Simulation summary

[GGA-PBEsol] Pd3CuO (space group Pm-3m): computed E_g = 0.0 eV
[HSE06 hybrid DFT] La3YBiSb3 (space group No. 38) (remark: doubtful: it includes the strain energy of another functional's geometry): enthalpy of formation = -1.4 eV per atom
[LAK] CoV (space group No. 221), [110] axis strained uniaxially by -1%: DOS within ~0.2 eV of E_F = 0.352 states/eV per atom, average v_F = 2.682 10⁵ m/s, spin polarisation of the electronic states near the Fermi level = 75.12 %, largest atomic spin magnetic moment = 1.767 Bohr magnetons, ΔE vs. the undeformed cell = 1.118 meV per atom, uniaxial tensile stress (negative in compression) = -2.654 GPa
[HSE06 hybrid DFT] Co5Al7 (space group No. 38), under +4.5% shear between [100] and [010] (remark: doubtful: the cells may be in different spin or electronic states, so their differences needn't come from the stated change): DOS within ~0.4 eV of E_F = 0.282 states/eV per atom, spin polarisation of the electronic states near the Fermi level = -19.08 %, largest atomic spin magnetic moment = 1.570 Bohr magnetons
[r2SCAN meta-GGA] La2Ir3CuGa4 (space group No. 115), (110)-plane biaxial strain: -1%: strain along the (110) plane normal = 1.814 %
[GGA-PBEsol] SnSe (space group I4/m), -1.6% biaxial strain in the (001) plane: cell volume per atom = 31 A^3/atom [experimental value: unstrained SnSe (Fm-3m): volume = 27.27 Å³/atom (diffraction)]
[HSEsol] WTeO6 (space group No. 148): strong-absorption onset (α = 10 μm⁻¹) = 4.074 eV, 589 nm reflectivity = 15.96 %, n at 589 nm = 2.331, extinction coefficient at 589 nm = 0.000, n at 193 nm = 1.667, extinction coefficient at 193 nm = 1.114
[GGA-PBEsol] Mn23C6 (space group No. 225) (remark: doubtful): total magnetic moment per atom = 0.4 μ_B/atom